Simulation summary

According to DFT (r2SCAN), Li2WO4(II) has an energy of formation of -2.42 eV/atom. Experimentally, Li2WO4 (R-3) has a formation enthalpy of -1603 kJ/mol.

According to r²SCAN+U, β-Ag2MoO4 has a volume of 14.4 Å³/atom. Measurements on it find a volume of 14.45 Å³/atom (298 K, diffraction).

According to DFT (r2SCAN), ZrMnNi4 (No. 216) has a volume of 12.8 Å³/atom.

At the DFT (r2SCAN) level, the (111) surface plane of orthorhombic WO2 shows an ionization energy of 5.21 eV.